Simulation summary

- Sr3RuC4 (C2/m): PBEsol elastic Debye temperature 295.8 K
- PtTaSi (P21/m, No. 11): PBEsol elastic Debye temperature 334.1 K [experimental value: PtTaSi (Pnma): Debye temperature 318 K (polycrystal, calorimetric, low-temperature specific heat)]
- Cd3MgS4 (P-43m, No. 215): PBEsol+D3(BJ) elastic Debye temperature 217.9 K
- CsRbCu2F6 (I422): HSE03 elastic Debye temperature 261.4 K
- BiPS (Pnma, No. 62): MACE-MPA-0 (machine-learned potential) (remark: doubtful: it relaxed to a cell whose proportions differ from the given one's by over 8%) elastic Debye temperature 176.4 K
- BaRh2Sb (R-3m): PBEsol elastic Debye temperature 209.1 K
- Al2In3P5 (C2, No. 5): MACE-MPA-0+D3(BJ) (machine-learned potential) elastic Debye temperature 358.6 K
- CoW5Ta6 (Immm, No. 71): r²SCAN elastic Debye temperature 318.5 K